Computed values

In2Ga3P4Sb in R3m / HSE06 / calculated E_g: 0.3 eV
thortveitite-type As2Mn2O7, spins alternating (001) planes / HSE06 (remark: doubtful: it includes the strain energy of another functional's geometry) / E − E_FM (FM-initialized reference): -2.54 meV per Mn atom
V-Cr-Al compound V6Cr5Al in Immm / PBEsol / mean atomic volume: 12 A^3/atom
BiSc3SeTe5 in P2_1/m / MACE-MPA-0 (machine-learned potential) / G_H: 12.37 GPa / Hill-averaged Young's modulus: 32.61 GPa / Poisson's ratio (Voigt–Reuss–Hill average): 0.318 / speed of sound (longitudinal, polycrystalline): 2.864 km/s / S-wave velocity of the polycrystalline material: 1.479 km/s / θ_D from elastic constants: 156.7 K
Li2SnF6 in P-31m / r2SCAN / calculated smallest direct gap: 6.295 eV
C14H4S12 in P-1 / HSEsol+SOC / calculated E_g: 1.9 eV
Ta-Cr compound Ta2Cr3 in I4/mmm / LAK / N(E) within ~0.2 eV of E_F: 0.715 states/eV per atom
Cr-Co compound Cr3Co in Pm-3n / r2SCAN / net magnetic moment μ: 0.6 μ_B/atom
Ta-Ti-Ir compound TaTiIr10 in Pmmm, +2% biaxial strain in the (001) plane / r2SCAN / N(E) within ~0.4 eV of E_F: 0.737 states/eV per atom / strain energy: 19.64 meV atom⁻¹ / average in-plane stress (σ_xx + σ_yy)/2 (tensile > 0): 10.55 GPa
Ba-Ir-Ga compound BaIr2Ga5 in Immm / LDA / N(E) within ~0.2 eV of E_F: 0.432 states/eV per atom
SnZrBr6 in C2/m / r2SCAN+D3(BJ) (remark: doubtful) / electron band mass: 1.18 m_0
Ti-Mo-Al compound Ti3MoAl2 in Cmmm, -3% biaxial strain in the (100) plane / r2SCAN / N(E) within ~0.4 eV of E_F: 0.579 states/eV per atom / strain energy: 30.29 meV atom⁻¹ / average in-plane stress (σ_xx + σ_yy)/2 (tensile > 0): -10.23 GPa
titanium platinum oxide TiPtO4 in Imm2 / r2SCAN (remark: doubtful: it includes the strain energy of another functional's geometry) / ΔE_f: -2.0 eV atom⁻¹
α-CTa2 in P-3m1 / r2SCAN / mean atomic volume: 14 A^3/atom [expt.: volume = 13.77 Å³/atom (293 K, diffraction)]
SiSn in P-3m1, +1% uniaxial strain along [11-20] / HSE06 / strain energy: 0.954 meV atom⁻¹ / axial stress under uniaxial loading (tensile positive): 1.141 GPa
zirconium aluminum sulfide Zr3AlS in Cmcm / PBEsol / θ_D from elastic constants: 375.7 K
Ti-Cr-Pt compound Ti2CrPt9 in P4/mmm / TM (remark: doubtful: it includes the strain energy of another functional's geometry) / ΔE_f: -0.7 eV atom⁻¹
PdAu3Ga6 in P3m1, at 12 GPa / r2SCAN / mean atomic volume: 17 A^3/atom
Fe-Zn compound FeZn6 in Fm-3m, spins ferromagnetic / AM05 (remark: doubtful: it includes the strain energy of another functional's geometry) / ΔE_f: 0.0 eV atom⁻¹
Nb-Co-Ag compound Nb2Co3Ag2 in R3m / PBEsol / ΔE_f: 0.3 eV atom⁻¹
palladium telluride PdTe in P6_3mc / PBEsol / mean atomic volume: 25 A^3/atom [expt.: PdTe (P63/mmc): volume = 21.17 Å³/atom (diffraction)]
Nb3Co2Al3 in P-62m / PET-OMat-S (machine-learned potential) / mean atomic volume: 16 A^3/atom
VCo5Ga6 in Immm / PBEsol / lattice parameter a: 4.034 Å / b: 5.850 Å / c-axis length: 12.11 Å / mass per unit volume: 8.879 g/cc / mean nearest-neighbour distance: 2.460 Å / shortest bond length from V to its first coordination sphere: 2.544 Å
Br2Cr2OS in Pmmn / r2SCAN+rVV10 / lattice parameter a: 3.378 Å / b: 4.447 Å / c-axis length: 16.13 Å / mass per unit volume: 4.274 g/cc / mean nearest-neighbour distance: 2.283 Å / shortest bond length from Cr to its first coordination sphere: 2.096 Å